PbFCl-type zirconium oxide sulfide (-3.6% (110) biaxial strain, out-of-plane dimension fixed) was studied in DFT-HSE06, where its theoretical band gap E_g equals 1.41 eV.

BNT (NaBiTi2O6) (space group C2/m) was studied in DFT-PBEsol, where its minimum nearest-neighbour distance for Bi equals 2.301 Å.

tungsten tetraboride (WB4) (space group Immm) (ε_biax = +1.5% in the (001) plane) was studied in DFT-PBEsol, where its density of electronic states g(E) within roughly 0.2 eV on either side of the Fermi level equals 0.085 states/eV per atom, its E_strain equals 7.775 meV per atom and its avg. in-plane stress (+ = tension) equals 9.508 GPa.

Within TPSS, PtPdGeSi (space group P2_1/m) (ε_biax = -0.5% in the (100) plane) is found to have a theoretical band gap E_g of 0.00 eV.

Within DFT-r2SCAN, alpha-Sr2VO4 (space group I4/mmm) is found to have a formation energy of -3.08 eV per atom.

Within DFT-PBEsol, MnFeNi6 (space group P4/mmm) (+1.5% (100) biaxial strain, out-of-plane dimension fixed) is found to have a magnetic moment per atom of 1.21 μB/atom.

BaSrZr2O6 (space group Pmm2) (ε_biax = +0.75% in the (001) plane) was studied in DFT-PBE, where its m_e* equals 0.58 mₑ.

Within DFT (LDA), Cs2Pb2ClBr5 (space group Fmm2) is found to have a bulk modulus B_0 of 26 GPa.

Within DFT-PBE, VNbN2 (space group P-6m2) (ε_biax = +2% in the (11-20) plane) is found to have a theoretical band gap E_g of 0.00 eV.

Within HSE06@PBE, Li2SrSnS4 (space group I-42m) (at p = 1 GPa) is found to have a theoretical band gap E_g of 3.57 eV. In the lab, Li2SrSnS4 (I-42m) at ambient pressure shows a band gap of 3.1 eV (powder, optical absorption edge).

Within PBE+D3(BJ), As3Se2S (space group P-3m1) is found to have a density of electronic states g(E) within roughly 0.2 eV on either side of the Fermi level of 0.552 states/eV per atom.

Within DFT-PBEsol, Ta7Co6 (space group R-3m) (+1.5% [0001]/[11-20] shear strain) is found to have a mean nearest-neighbour distance of 2.522 Å, a min. Ta–1NN distance of 2.482 Å and a maximum first-shell bond length around tantalum of 3.133 Å.

Within SCAN, MgLaLuO4 (space group I4mm) (remark: doubtful) is found to have a hole conductivity effective mass (directional harmonic mean) of 2.333 mₑ.

Al3PAs2 (space group Imm2) (at p = 6 GPa) was studied in revPBE+D3(BJ), where its lowest optical-branch frequency at the BZ center (negative for an imaginary mode) equals 83.05 1/cm.

A sheet of Ti2Se3S3 (on the lattice of Hf2Se3S3) was studied in r²SCANh (remark: doubtful: the step to a band edge, which was taken from another method's bands, may not hold here), where its theoretical band gap E_g equals 1.14 eV.

HgMnTe2 (space group Pmmm) was studied in PET-OMat-S (machine-learned potential), where its formation energy equals -0.01 eV per atom.

A nanosheet of zirconium(IV) selenide (ZrSe2) was studied in DFT-PBEsol, where its E_vac − E_CBM equals 5.19 eV.

Within DFT-PBEsol, NiSn (space group Pnma) is found to have an a of 5.898 Å, a b-axis lattice constant of 3.795 Å, a c of 5.786 Å, a density of 9.100 g/cm3, a mean nearest-neighbour distance of 2.523 Å and a min. Sn–1NN distance of 2.523 Å.

CsNa2 (space group P6_3/mmc) was studied in DFT (LDA), where its atomic volume equals 48.3 Å^3/atom.

Ca2ZrHfO6 (space group P4mm) was studied in MACE-MPA-0 (machine-learned potential), where its formation energy equals -3.37 eV per atom.

AgZn (space group R-3m) was studied in WC, where its density of electronic states g(E) within roughly 0.2 eV on either side of the Fermi level equals 0.284 states/eV per atom and its ⟨v_F⟩ equals 11.73 10⁵ m/s.

cupric selenide (CuSe) (space group P4/nmm) was studied in PBEsol+D3(BJ) (remark: doubtful: it includes the strain energy of another functional's geometry), where its formation energy equals -0.02 eV per atom. When CuSe (P63/mmc) is measured, the formation enthalpy is -39.6 kJ/mol (at 298 K, by calorimetry).

Within DFT-r2SCAN, Cu2O (space group Pn-3m) (+4.5% biaxial strain in the (001) plane) is found to have an E_strain of 6.717 meV per atom and an avg. in-plane stress (+ = tension) of 1.889 GPa.

YIn2N3 (space group P-3m1) was studied in PET-OMAD-S (machine-learned potential), where its isotropic shear modulus μ (Hill approximation) equals 87.59 GPa, its Young's modulus E in the Hill approximation equals 222.4 GPa, its C11 equals 303.7 GPa, its C12 equals 108.0 GPa, its C13 equals 87.38 GPa and its C33 equals 278.3 GPa.